Simulation summary

Formula  Symmetry  Case  Method  Result  experimental value
B1 Ga1 N2  P6̄2m  pressure: 2 GPa  HSE06@PBE  calculated direct band gap 3.433 eV  -
Cu1 H2 Na1 O2  P4̄m2  -  DFT-PBE  length of lattice vector a 4.314 Å; c-axis lattice parameter 3.318 Å; density 3.241 g/cc; average nearest-neighbour interatomic distance 1.400 Å  -
Gd1 Hg1 Pb1  P6₃/mmc  -  DFT-PBEsol  net spin moment 2.44 μ_B/atom  -
B1 strontium monoselenide  -  -  DFT (LDA)  static ε_r 11.3  static permittivity = 8.5